Calculated properties

At the GGA-PBEsol level, sodium aluminum germanide (NaAlGe) (F4̄3m) shows a lowest optical phonon frequency at Γ (imaginary shown as negative) of 237.1 cm^-1.
At the GGA-PBEsol level, YInN2 (R-3m) (at 1.5 GPa) shows a lowest optical phonon frequency at Γ (imaginary shown as negative) of 111.6 cm^-1 and a mean electronic dielectric constant ε∞ of 8.764.
According to GGA-PBE, strontium zinc nitride (Sr₂ZnN₂) (I4/mmm) has a lowest optical phonon frequency at Γ (imaginary shown as negative) of 109.5 cm^-1.
At the GGA-PBE level, hexagonal zinc sulfide shows a lowest optical phonon frequency at Γ (imaginary shown as negative) of 66.99 cm^-1, a mean electronic dielectric constant ε∞ of 5.846, a long-wavelength index of refraction (isotropic average) of 2.418 and a birefringence (ne − no) of 0.023. Measurements on ZnS (F-43m) find an electronic permittivity of 5.13. Measurements on ZnS (phase not stated) find a refractive index of 2.36 (optical region). Measurements on ZnS (wurtzite, P63mc) find a size of the birefringence of 0.004 (single crystal, at 1400 nm).